Q: What does r2SCAN+rVV10 give for InBS3 (#167)?
A: The atomic volume is 19.5 Å3/atom.

Q: What does r2SCAN+rVV10 give for Ag2CuAsSe4 (#82)?
A: The theoretical density is 5.81 g/cm3, the energy relative to the most stable decomposition products is 34 meV per atom and the energy of cohesion is 3.14 eV/atom.

Task: estimate the HSE06 result for Cu5In2Al3O10 (#12).
Answer: calculated electronic band gap 2.67 eV

Q: What does r2SCAN give for Ta3WNi2N (#227)?
A: The modulus of rigidity is 139 GPa and the Young's modulus is 358 GPa.

Q: What does r2SCAN give for Pt3Ga2Si4 (I4/mmm)?
A: The K_0 is 156 GPa.

Task: estimate the r2SCAN result for In6Al29P36H3 (#156).
Answer: formation energy -0.62 eV/atom

Task: estimate the r2SCAN result for a (0001) slab of MgPdUO6 (#149) (remark: may be polar).
Answer: surface formation energy 1.20 J/m²

Q: What does r2SCAN+U give for CaLaFeTaO6 (Pc)?
A: The formation energy is -3.16 eV/atom.

Q: What does r2SCAN give for a (301) slab of KInTe2 (#140)?
A: The surface formation energy is 0.27 J/m².

Q: What does r2SCAN give for NbNi4IrCuTe2 (#119)?
A: The theoretical density is 9.27 g/cm3, the energy relative to the most stable decomposition products is 99 meV per atom, the energy of cohesion is 4.70 eV/atom and the density of states at the Fermi level is 0.45 per eV per atom.

Q: What does r2SCAN give for a (10-14) slab of YRh3 (#166)?
A: The surface formation energy is 2.05 J/m².

Task: estimate the r2SCAN+U result for Sr2AlV2O9 (P21/m).
Answer: formation energy -2.84 eV/atom

Task: estimate the r2SCAN result for a neutral missing Te atom (V_Te) in K2Mo3Te4 (#221) (Te-rich).
Answer: ΔE_f 2.79 eV

Q: What does r2SCAN give for TmMo6S8 (R-3)?
A: The modulus of rigidity is 46 GPa and the Young's modulus is 120 GPa.

Q: What does r2SCAN give for a (130) slab of NaMg2Zr2TaN6 (#70)?
A: The IP is 4.11 eV.

Q: What does r2SCAN give for TaNbS (#123)?
A: The formation energy is -0.74 eV/atom.

Q: What does r2SCAN give for ZrSiSe (#139)?
A: The calculated electronic band gap is 0.00 eV.

Task: estimate the HSE06 result for Y2Si2O7 (#62).
Answer: atomic volume 12.8 Å3/atom
In experiments on Y2Si2O7 (C2/m), the volume is 12.92 Å³/atom (280 K, diffraction).

Q: What does r2SCAN+rVV10 give for Rb7Ce4GdS12 (P2/m) (remark: the magnetic order is undecided)?
A: The max. atomic moment is 6.97 Bohr magnetons, the net magnetization is 0.15 T and the min(E_non-FM) − E_FM is 0.0 meV per magnetic atom.

Task: estimate the r2SCAN+D4 result for LiH2PO4 (#5).
Answer: magnetization M 0.00 μB per atom

Q: What does r2SCAN give for Hf3ZrSi4O16 (#115)?
A: The magnetization M is 0.00 μB per atom.

Task: estimate the RPBE result for LiPr2Ni2 (#127).
Answer: nitrogen adsorption energy calculated with the RPBE functional -0.83 eV

Task: estimate the r2SCAN0 result for MnAl7Nb8O31F (#6).
Answer: theoretical density 4.42 g/cm3 and energy relative to the most stable decomposition products 29 meV per atom

Q: What does r2SCAN give for Al3GeTe2 (#156)?
A: The theoretical density is 3.86 g/cm3, the energy relative to the most stable decomposition products is 114 meV per atom, the energy of cohesion is 3.42 eV/atom and the density of states at the Fermi level is 0.26 per eV per atom.

Q: What does r2SCAN give for a (0001) slab of Sc3HfHgB7 (#147)?
A: The surface formation energy is 0.72 J/m².

Task: estimate the r2SCANh result for ZnUO4 (P21/c).
Answer: atomic volume 13.1 Å3/atom

Task: estimate the r2SCAN result for a (100) slab of Os2TaIn (#225).
Answer: surface formation energy 2.83 J/m²

Q: What does r2SCAN give for Zr3O3N2 (Cc)?
A: The calculated smallest direct gap is 2.84 eV.

Q: What does HSE06 give for ordered SrTe0.4S0.6 (#166)?
A: The calculated electronic band gap is 2.05 eV.

Q: What does HSE06 give for Na2Cd (#194)?
A: The calculated electronic band gap is 0.00 eV.

Task: estimate the r2SCAN result for a (11-1) slab of Er2Ru2Sn (#15) (remark: on (11−1), with the saddle 0.78 eV below the gas).
Answer: r²SCAN barrier height E_b for dissociative chemisorption of gaseous N2 0.00 eV

Q: What does r2SCAN give for a (01-11) slab of TlTiTe2 (#164)?
A: The surface formation energy is 0.27 J/m².